Simulation summary

MACE-MPA-0 (machine-learned potential) gives NiAs-type NbS (+3% (10-10) biaxial strain) (remark: without LO-TO splitting) a highest optical phonon frequency at Γ of 337 1/cm.
DFT-r2SCAN predicts that VWTiC3 (space group P3m1) ((10-10) plane strained biaxially by +1%, remaining dimensions unchanged) (remark: without LO-TO splitting) has a highest optical phonon frequency at Γ of 666 1/cm.
MACE-MPA-0 (machine-learned potential) predicts that HfSeH2 (space group R3m) (-1.5% (0001) biaxial strain) (remark: without LO-TO splitting) has a highest optical phonon frequency at Γ of 1269 1/cm.
rVV10 gives PtSnS2Se2 (space group C2/m) (uniaxial strain ε = +0.8% along [001]) (remark: without LO-TO splitting) a highest optical phonon frequency at Γ of 295 1/cm.
DFT-PBEsol gives BaSr4N2Te2 (space group C2/m) (remark: without LO-TO splitting) a highest optical phonon frequency at Γ of 444 1/cm.
DFT-PBEsol gives PdZnF6 (space group R-3) (remark: without LO-TO splitting) a highest optical phonon frequency at Γ of 570 1/cm.
DFT-r2SCAN predicts that InAuNi (space group Imma) (uniaxial strain ε = +2% along [010]) (remark: without LO-TO splitting) has a highest optical phonon frequency at Γ of 244 1/cm.
DFT-r2SCAN gives Pt2Au3 (space group R-3m) (+2% biaxial strain in the (0001) plane) (remark: without LO-TO splitting) a highest optical phonon frequency at Γ of 165 1/cm.
DFT-PBEsol predicts that SnAu4Sb (space group P4/mmm) (remark: without LO-TO splitting) has a highest optical phonon frequency at Γ of 157 1/cm.
PET-OMat-S (machine-learned potential) gives PtIrCaO6 (space group P312) (remark: without LO-TO splitting) a highest optical phonon frequency at Γ of 641 1/cm.
DFT-PBEsol predicts that Sn2AgMgSr (space group I-4m2) (uniaxial strain ε = -3% along [001]) (remark: without LO-TO splitting) has a highest optical phonon frequency at Γ of 244 1/cm.
MACE-MPA-0 (machine-learned potential) gives TiRhCo4 (space group F-43m) (remark: without LO-TO splitting) a highest optical phonon frequency at Γ of 299 1/cm.
DFT-r2SCAN gives rock-salt NaBr (space group Fm-3m) (+3.38% shear strain between [110] and [001]) (remark: without LO-TO splitting) a highest optical phonon frequency at Γ of 141 1/cm. In experiments on NaBr (Fm-3m), the highest zone-centre phonon is 135 cm⁻¹ (film, far-infrared transmission).
DFT-PBEsol gives Ag2AsGaO4 (space group P-3m1) (remark: without LO-TO splitting) a highest optical phonon frequency at Γ of 651 1/cm.
PET-OMat-S (machine-learned potential) predicts that Au2HgSiTe4 (space group I-42m) (remark: without LO-TO splitting) has a highest optical phonon frequency at Γ of 304 1/cm.
GFN1-xTB (tight binding) predicts that NbTi5C3 (space group P31m) (remark: without LO-TO splitting) has a highest optical phonon frequency at Γ of 562 1/cm.